## thiospinel CuIr2S4 (space group Fd-3m, no. 227), (001)-plane biaxial strain: -3%
GGA-PBE results
atomic volume: 16.9 Å3/atom
observed: unstrained CuIr2S4 (Fd-3m): volume = 17.05 Å³/atom (295 K, diffraction)

## Cu5Zn8 (space group I-43m), -0.5% biaxial strain in the (001) plane
PET-OMat-S (machine-learned potential) results
atomic volume: 13.3 Å3/atom
observed: unstrained Cu5Zn8 (I-43m): volume = 13.46 Å³/atom (diffraction)

## WBC (space group P-6m2, no. 187)
PET-OMat-S (machine-learned potential) results
atomic volume: 9.5 Å3/atom

## lithium titanium tungsten oxide Li2TiWO6 (space group R3, no. 146), -1.2% [0001] uniaxial strain
GGA-PBE results
atomic volume: 10.3 Å3/atom

## Zr2Ta5C7 (space group C2/m), +0.8% uniaxial strain along [001]
GGA-PBEsol results
atomic volume: 11.4 Å3/atom

## Sn2Si4C5Ge (space group Pm, no. 6), +1.2% [100] uniaxial strain
PET-OMAD-S (machine-learned potential) results
atomic volume: 13.3 Å3/atom

## Al3As2Sb (space group C222_1, no. 20)
SevenNet-l3i5 (machine-learned potential) results
atomic volume: 26.1 Å3/atom

## WGeSi (space group I4mm)
GGA-PBE results
atomic volume: 14.6 Å3/atom

## ScLiSn intermetallic (space group F-43m, no. 216)
GGA-PBE results
atomic volume: 21.1 Å3/atom

## Y2SSe2 (space group P-6m2, no. 187), (0001)-plane biaxial strain: +1%
SCAN results
atomic volume: 30.2 Å3/atom

## rock-salt ZrN, at 7.5 GPa
GGA-PBE results
atomic volume: 11.8 Å3/atom
observed: ZrN (Fm-3m) at ambient pressure: volume = 11.99 Å³/atom (diffraction)

## Fe4Co3Ni (space group Cmmm)
GGA-PBE results
atomic volume: 11.5 Å3/atom

## AgAuPb4 (space group I422)
GGA-PBEsol results
atomic volume: 25.4 Å3/atom

## Ga5As4Sb (space group R3m), -2% biaxial strain in the (10-10) plane
MACE-MPA-0 (machine-learned potential) results
atomic volume: 24.2 Å3/atom

## fluorite-type NiSi2
GFN1-xTB (tight binding) results
atomic volume: 15.0 Å3/atom
observed: volume = 13.17 Å³/atom (diffraction)

## tetragonal zircon BiVO4, (001)-plane biaxial strain: -1.2%
GGA-PBE results
atomic volume: 14.5 Å3/atom
observed: unstrained BiVO4 (I41/amd): volume = 14.63 Å³/atom (diffraction)

## GaAlNSb (space group Pmm2, no. 25)
PET-OMat-S (machine-learned potential) results
atomic volume: 19.0 Å3/atom

## α-quartz SiO2 (space group P3_221, no. 154), at 20 GPa
CHGNet 0.3.0+D3(BJ) (machine-learned potential) results
atomic volume: 9.3 Å3/atom
observed: SiO2 (P3121) at ambient pressure: volume = 12.56 Å³/atom (diffraction)

## tin cadmium oxide SnCdO2 (space group P4mm, no. 99), at 4.5 GPa
CHGNet 0.3.0+D3(BJ) (machine-learned potential) results
atomic volume: 14.2 Å3/atom

## palladium gold germanide Pd3Au3Ge2 (space group R-3m, no. 166), at 4 GPa
r²SCAN results
atomic volume: 16.1 Å3/atom

## ordered Sr0.5Ca0.5CoO2 (space group I4/mmm, no. 139), (110)-plane biaxial strain: -0.75%
GGA-PBE results
atomic volume: 12.5 Å3/atom

## NaTlSb2Se4 (space group C2/m, no. 12)
SevenNet-0 (machine-learned potential) results
atomic volume: 28.3 Å3/atom

## α-Ag3VO4
GGA-PBEsol results
atomic volume: 14.0 Å3/atom
observed: volume = 14.55 Å³/atom (153 K, diffraction)

## hexagonal YAlO3, (11-20)-plane biaxial strain: +4.5%
PET-OMat-S (machine-learned potential) results
atomic volume: 12.6 Å3/atom
observed: unstrained YAlO3 (P63/mmc): volume = 12.34 Å³/atom (diffraction)